DFT results

Within DFT (PBEsol), the (101) surface of Ca3Au3In (Pnma) is found to have a surface energy of 0.82 J/m². Within r2SCAN meta-GGA, a (141)-oriented orthorhombic sodium magnesium telluride Na2MgTe2 surface (Ibam, orthorhombic) (remark: perhaps lowered by a distortion) is found to have a surface energy of 0.30 J/m². rhombohedral magnesium indium selenide Mg3In2Se6 (R-3m, rhombohedral) was studied in HSE06 hybrid DFT, where its calculated band gap equals 1.57 eV. BaFeF5 (P212121) was studied in r²SCAN+rVV10, where its formation energy equals -3.38 eV per atom. Within RPBE, a (103)-oriented tetragonal intermetallic Re2Al surface (I4/mmm, tetragonal) is found to have a work function of 4.92 eV. BaTa2O6 (P-31m) was studied in HSE06 hybrid DFT, where its electronic permittivity equals 3.50, its lowest optical vibration at Γ equals 34 cm⁻¹ and its highest vibration at Γ, with the longitudinal shift equals 786 cm⁻¹. monoclinic yttrium hafnium nitride Y5HfN6 (C2/m, monoclinic) was studied in r²SCAN+rVV10, where its calculated band gap equals 0.00 eV. Within r2SCAN meta-GGA, rhombohedral scandium hafnium nitride Sc3Hf5N8 (R-3m, rhombohedral) is found to have an elongation of the equilibrium shape of 1, a flatness of the equilibrium shape of 1, a mean surface energy of the equilibrium shape of 1.601 J/m² and a formation energy of a 5 nm particle of -1.891 eV per atom. Ruddlesden-Popper distrontium titanate was studied in G0W0 from r²SCAN, where its calculated excess of the least direct gap over the band gap by G0W0, before the exciton equals 0.29 eV. Within optB86b-vdW, monoclinic ordered Sb2Te1.5Se1.5 (Cm, monoclinic) is found to have an exfoliation energy of 23.6 meV/Å². Within the study of a defect in HSE06 (with r²SCAN's lattice and size correction), the K_i defect in tetragonal gallium molybdenum oxide Ga2MoO6 (P42/mnm, tetragonal) is found to have a defect's donor level by HSE06, below the conduction-band bottom of 0.22 eV and a defect's deepest level by HSE06, from the nearer band edge of 0.22 eV. Within r²SCAN+rVV10, monoclinic CrI2Cl (C2/m, monoclinic) is found to have a density of 4.53 g/cm³, an energy above competing phases of 21 meV/atom and a cohesive energy of 2.93 eV/atom. orthorhombic intermetallic MoAl3 (Immm, orthorhombic) was studied in r2SCAN meta-GGA, where its volume equals 15.0 Å³ per atom. In experiments on MoAl3 (Cm), the volume is 15.11 Å³/atom (diffraction). hexagonal calcium manganese nitride Ca6MnN5 (P63/mcm, hexagonal) was studied in HSE06 hybrid DFT, where its calculated band gap equals 2.37 eV. Within r2SCAN meta-GGA, Ni2In-type calcium difluoride (P63/mmc, hexagonal) is found to have a calculated band gap of 6.94 eV. As measured, CaF2 (Fm-3m) has a band gap of 12.1 eV. The (10-1) surface of Dy2Tm3S6 (C2/m) was studied in r2SCAN meta-GGA (remark: on (10−1), N next to Tm, H to Dy and Tm), where its barrier to splitting adsorbed NH3 in r2SCAN equals 1.80 eV, its barrier to splitting gaseous NH3 in r2SCAN equals 0.77 eV, its energy of NH3's fragments side by side in r2SCAN equals -0.64 eV and its transition-state energy for splitting NH3 in r2SCAN equals 0.765 eV. Within r2SCAN meta-GGA, orthorhombic intermetallic CaAuIn (Pnma, orthorhombic) is found to have a density of 8.15 g/cm³, an energy above competing phases of -44 meV/atom, a cohesive energy of 3.40 eV/atom and a states at Fermi level of 0.38 per eV per atom. a (213)-oriented chalcopyrite BeGeP2 surface was studied in r2SCAN meta-GGA (remark: may be polar), where its surface energy equals 1.29 J/m². carlfriesite (CaTe3O8) was studied in HSE06 hybrid DFT, where its calculated least direct gap equals 3.72 eV. trigonal hafnium zirconium selenide HfZr2Se6 (P-3m1, trigonal) was studied in r²SCAN+rVV10, where its density equals 6.03 g/cm³, its energy above competing phases equals 0 meV/atom and its cohesive energy equals 5.43 eV/atom. trigonal nickel chromium telluride Ni2CrTe3 (P3m1, trigonal) was studied in r²SCAN+rVV10, where its barrier to sliding equals 2.42 meV/Å² and its barrier to sliding, at the harder gap if there are two equals 2.42 meV/Å². Within the study of a defect in HSE06 (with r²SCAN+rVV10's lattice and size correction), the H_i defect in rhombohedral indium telluride In7Te10 (R32, rhombohedral) is found to have a defect's donor level by HSE06, below the conduction-band bottom of 0.41 eV, a defect's acceptor level by HSE06, above the valence-band top of 1.37 eV, a defect's deepest level by HSE06, from the nearer band edge of 0.41 eV and a formation energy of interstitial H⁺ at the valence-band top, from H2 gas, by HSE06 of 0.37 eV. a (01-14)-oriented trigonal scandium titanium nitride ScTi2N3 surface (P-3m1, trigonal) was studied in r2SCAN meta-GGA, where its adsorption energy of whole H2 in r2SCAN equals -0.10 eV. Pb7Sn8NbTe16 (Cm) was studied in r²SCANh, where its largest atomic moment equals 2.10 μB and its magnetisation equals 0.03 T.